DFT results

Formula, Symmetry, System, experiment, Functional, Remark, Result
(100)-oriented TiTaN surface, Cmmm, 10.5 Å film, -, PBEsol, -, work function 3.00 eV
Ta2VC3, Immm, "(010) surface, 6.5 Å film", -, PBEsol, -, average nearest-neighbor distance 2.099 Å; extent of the slab's atomic coordinates along the surface normal 4.499 Å; shortest interatomic distance 1.973 Å
(11-20)-oriented CoZnAsBr surface, R3m, 5.3 Å film, -, PBEsol, -, average nearest-neighbor distance 2.310 Å; extent of the slab's atomic coordinates along the surface normal 5.157 Å; shortest interatomic distance 2.191 Å
(110)-oriented zinc blende boron arsenide surface, -, 16.9 Å film, -, HSE06@PBE, -, electron affinity χ 4.37 eV
PbSnSe2, R-3m, "(11-20) surface, 4.3 Å film", -, optB88-vdW, -, electron affinity χ 3.53 eV
zinc-blende GaSb, F-43m, "(110) surface, 4.3 Å film", "ionisation energy 4.76 eV (single crystal, (110) face, photoelectric threshold)", HSE06, -, valence band maximum below the vacuum level 5.21 eV
W3MoS5Se3, Cm, -, -, GFN1-xTB (tight binding), -, computed widest gap in the density of states around EF 1.313 eV; computed electronic gap between occupied and empty levels 1.313 eV
InGa2Sb3, Cm, "neutral Vac_Ga defect, 30-atom cell, from the pure elements", -, PBE, doubtful, E_form 2.04 eV
NiAl (nickel monoaluminide), R-3m, "(10-10) surface, 3.9 Å film", -, PBE, -, average nearest-neighbor distance 2.397 Å; extent of the slab's atomic coordinates along the surface normal 2.672 Å; shortest interatomic distance 2.369 Å
Cu2O (cuprous oxide), Pn-3m, "(111) surface, 9.8 Å film", -, PET-MAD-S 1.6 (machine-learned potential), -, surface energy 0.98 J m-2
Cd3Zn2S3Se2, R3m, -, -, r²SCAN+D3(BJ), doubtful: it includes the strain energy of another functional's geometry, formation energy from the elements -0.82 eV per atom
SiO2, Pna21, -, SiO2 (P3221): volume 12.56 Å³/atom (diffraction), PET-OMat-S (machine-learned potential), -, mean atomic volume 15.5 Å3/atom
CdBe3S3Se, P3m1, "Sb_S defect (site 1 of 3), 1 in 12", -, MS2, doubtful: it includes the strain energy of another functional's geometry, substitutional energy 3.26 eV
(110)-oriented B2 AuZn surface, -, 11.2 Å film, -, PBE, -, surface energy 0.71 J m-2
SnSi5Ge10, Imm2, -, -, PBE, -, average nearest-neighbor distance around Si (CN = 4) 2.452 Å
GeSiO4, P21, "neutral Vac_O defect (site 1 of 4), 24-atom cell", -, HSE06@PBE, -, computed widest gap in the density of states around EF 6.030 eV; computed electronic gap between occupied and empty levels 6.030 eV